Simulation summary

When Mo2 Ru1 (space group Fm-3m) is calculated with revPBE, the average DOS within approximately ±0.2 eV of the Fermi level is 1.145 states/eV per atom and the mean Fermi speed is 4.132 10⁵ m/s.

When Al3 As2 P1 (space group P3m1) is calculated with GW (G0W0@PBE), the computed electronic band gap is 2.02 eV.

When Si11 Sn1 (space group P3m1) is calculated with LAK (remark: doubtful: the gap is so narrow that the bands may be crossed or inverted), the computed lowest direct band-gap energy E_dir is 0.641 eV.

We ran LDA on half-Heusler ScPtSb and found that its density is 9.736 g/cm^3, its average nearest-neighbour interatomic distance is 2.716 Å, its unit cell dimension a is 6.273 Å and its mean distance d_avg of the 8 nearest atoms from the Pt site is 2.716 Å. In experiments on it, a = 6.312 Å (powder).

When Cd3N (space group P6322) is calculated with PBE (remark: doubtful), the density is 7.670 g/cm^3.

We ran PET-OMAD-S (machine-learned potential) on Nb1 P2 Ta1 (space group P-6) and found that its C44 is 81.58 GPa.

We ran PBEsol on perovskite-type GdRh3B (uniaxial [001] strain of -2.4%) and found that its magnetic moment per atom is 1.40 μB per atom. In experiments on unstrained GdRh3B (cubic perovskite, Pm-3m), the saturation moment per atom is 1.374 μB (ceramic, 2 K, isothermal magnetisation).

We ran GW (G0W0@PBEsol) on MgZnO2 (space group Pmmn) and found that its computed electronic band gap is 4.34 eV. Experimentally, Mg0.5Zn0.5O (alloy) has a band gap of 4.5 eV (film).

We ran MACE-MPA-0 (machine-learned potential) on Al1 Ga2 In1 O6 (space group Cm) and found that its VRH shear modulus G is 61.23 GPa, its VRH Young's modulus is 160.7 GPa, its Hill-averaged Poisson ratio is 0.312, its speed of sound (longitudinal, polycrystalline) is 6.429 km/s, its transverse acoustic velocity v_T in polycrystalline form is 3.362 km/s and its Debye temperature Θ_D from the average sound velocity is 495.2 K.

When NbP (space group I41md) (+3% biaxial strain in the (110) plane) is calculated with AM05, the V/N is 16.2 Å³/atom.

When rock-salt niobium monocarbide (space group Fm-3m) (under biaxial strain of +1.6% in the (001) plane) is calculated with PBEsol, the V/N is 11.3 Å³/atom. In the lab, unstrained NbC (Fm-3m) shows a volume of 11.16 Å³/atom (diffraction).

We ran WC on Br1 Pb1 S2 Sb1 (space group C2/m) (uniaxial [100] strain of +2%) and found that its hole effective mass m_h* harmonically averaged over directions is 0.926 m_e, its ΔE vs. the undeformed cell is 1.315 meV atom⁻¹ and its σ_uniaxial (tensile > 0) is 0.765 GPa.